[GGA-PBE] BaTa2O6 (space group Imma): calculated band gap = 2.65 eV [observed: BaTa2O6 (orthorhombic): band gap = 4.1 eV]
[r²SCAN+rVV10] orthorhombic RbCdHfF7 (space group Cmcm): calculated band gap = 5.99 eV
[DD-r²SCANH with spin-orbit coupling] rhombohedral Ba2AgReO6 (space group R-3): calculated band gap = 2.90 eV
[r²SCAN] rhombohedral LuAu2Zn (space group R-3m): calculated band gap = 0.00 eV
[GGA-PBE] orthorhombic BaVS3 (space group Cmmm): calculated band gap = 0.00 eV
[r²SCAN] monoclinic YZr3N5 (space group Cm): calculated band gap = 2.05 eV
[r²SCAN+rVV10] monoclinic LiCoN (space group P2_1/c): calculated band gap = 0.11 eV
[HSE] tetragonal ordered Rb0.5Na0.5InTe2 (space group P4/mcc): calculated band gap = 1.50 eV
[HSE] Tl2CeCl6 (space group Fm-3m): calculated band gap = 3.26 eV
[GW (G0W0@r²SCAN)] orthorhombic BPS3 (space group P2_12_12_1), start: r²SCAN: calculated band gap = 4.03 eV
[r²SCAN+rVV10] monoclinic Na3Ge2Br7 (space group C2/m): calculated band gap = 2.34 eV
[r²SCAN] tetragonal Ba4Mg2Ta2O11 (space group I4/mmm), spin-restricted: calculated band gap = 3.66 eV
[r²SCAN] GeAs2Te4 (space group R-3m): calculated band gap = 0.36 eV
[HSE] trigonal Na2PtC2 (space group P-3m1): calculated band gap = 0.91 eV
[r²SCAN+rVV10] tetragonal WOCl3 (space group P4_2nm): calculated band gap = 0.68 eV
[DD-r²SCANH with spin-orbit coupling] orthorhombic CsSnI3 (space group Pnma): calculated band gap = 1.07 eV
[HSE] tetragonal Rb2Mg2BiSb (space group P4mm): calculated band gap = 1.36 eV
[HSE] hexagonal LuBiF6 (space group P-6m2): calculated band gap = 7.01 eV
[r²SCAN+rVV10] monoclinic InSiI5 (space group C2/c): calculated band gap = 2.62 eV
[HSE] orthorhombic LiYZr2O6 (space group Pmn2_1): calculated band gap = 5.84 eV
[r²SCAN+rVV10] tetragonal Tl2CdTiTe4 (space group I-42m): calculated band gap = 1.17 eV
[HSE] orthorhombic Ba2SbCl (space group Pnma): calculated band gap = 1.65 eV
[HSE] monoclinic Al3B2P5O20 (space group C2): calculated band gap = 8.15 eV
[HSE] hexagonal BaSnWO6 (space group P6_322): calculated band gap = 3.88 eV
[r²SCAN] trigonal GdLuCu2Ge2 (space group P3m1): calculated band gap = 0.00 eV
[HSE] CsLuHfO4 (space group P-1): calculated band gap = 5.23 eV
[HSE06+D3] orthorhombic AlOCl (space group Pmmn): calculated band gap = 7.59 eV
[r²SCAN] trigonal KMn2P2 (space group P-3m1): calculated band gap = 0.00 eV
[HSE] CaCd2P2 (space group P-3m1): calculated band gap = 1.59 eV [observed: band gap = 1.58 eV (powder, photoluminescence)]
[r²SCAN] cubic HfRh3C (space group Pm-3m): calculated band gap = 0.00 eV
[r²SCAN] monoclinic Sc2TcO5 (space group C2/m): calculated band gap = 1.82 eV
[HSE] Ba2PdTeO6 (space group Fm-3m): calculated band gap = 1.37 eV